Within PBEsol, tetragonal zircon bismuth vanadate in I41/amd, tetragonal is found to have a volume of 14.3 Å³ per atom. Experiment gives BiVO4 (I41/amd) a volume of 14.63 Å³/atom (diffraction).
Within PET-OMat-S (machine-learned potential), CsCNS in Pnma, orthorhombic is found to have a volume of 28.4 Å³ per atom. In the lab, CsCNS (Pnma) shows a volume of 26.31 Å³/atom (diffraction).
Within PET-OMat-S (machine-learned potential), CuAu-type NiPt is found to have a volume of 13.3 Å³ per atom.
Within SevenNet-l3i5+D3(BJ) (machine-learned potential), In3Ga3S2Se4 in Cm, monoclinic is found to have a volume of 26.2 Å³ per atom.
Within rSCAN, Ba2ZrHfO6 in P4/mmm, tetragonal is found to have a volume of 14.7 Å³ per atom.
Within MACE-MPA-0+D3(BJ) (machine-learned potential), rhombohedral antimony selenide is found to have a volume of 26.1 Å³ per atom. When Sb2Se3 (Pnma) is measured, the volume is 27.09 Å³/atom (diffraction).
cubic perovskite strontium stannate was studied in PBE, where its volume equals 13.8 Å³ per atom. When SrSnO3 (Pnma) is measured, the volume is 13.07 Å³/atom (diffraction).
Within PET-OMAD-S (machine-learned potential), SrPbCl4 in R-3m, rhombohedral is found to have a volume of 27.6 Å³ per atom.
Hg2Al3InSe8 in C2, monoclinic was studied in PBEsol, where its volume equals 26.0 Å³ per atom.
LaYScAlO6 in I-4, tetragonal was studied in PBEsol, where its volume equals 11.5 Å³ per atom.
ordered Mg0.5Zn0.5Se in Cm, monoclinic was studied in PBE, where its volume equals 25.2 Å³ per atom.
ordered Si2.5Ge0.5N4 in I-4, tetragonal was studied in PET-OMat-S+D3(BJ) (machine-learned potential), where its volume equals 9.9 Å³ per atom.
Within PBE+D3(BJ), Sb2SSeTe in R3m, rhombohedral is found to have a volume of 26.8 Å³ per atom.
Within PET-MAD-S 1.6 (machine-learned potential), In4As2PSb in P-42m, tetragonal is found to have a volume of 29.2 Å³ per atom.
Within PET-MAD-S 1.6 (machine-learned potential), γ-silicon nitride in Fd-3m, cubic is found to have a volume of 8.2 Å³ per atom. When Si3N4 (P63/m) is measured, the volume is 10.39 Å³/atom (200 K, diffraction).
Rb3Ge3Br2ClI6 in Cm, monoclinic was studied in PBEsol, where its volume equals 36.8 Å³ per atom.
Within LDA, NbWN2Cl2 in Cm, monoclinic is found to have a volume of 14.5 Å³ per atom.
Within MACE-MPA-0 (machine-learned potential), MnCoNi2B2 in Fmm2, orthorhombic is found to have a volume of 8.8 Å³ per atom.
Within PBE, Li3Ag3Sn2 in Pmm2 is found to have a volume of 18.4 Å³ per atom.
wurtzite magnesium telluride was studied in PBE, where its volume equals 34.5 Å³ per atom. Experiment gives it a volume of 32.42 Å³/atom (diffraction).
Ta3WMo2 in Amm2, orthorhombic was studied in r²SCAN, where its volume equals 16.8 Å³ per atom.
Within PET-OMAD-S (machine-learned potential), BeZn2Te3 in Imm2, orthorhombic is found to have a volume of 25.9 Å³ per atom.
Within PBEsol, Ca2Mg2HfScGe4 in Amm2, orthorhombic is found to have a volume of 20.6 Å³ per atom.
ordered AlAs0.25Sb0.75 in Amm2, orthorhombic was studied in PBEsol, where its volume equals 27.5 Å³ per atom.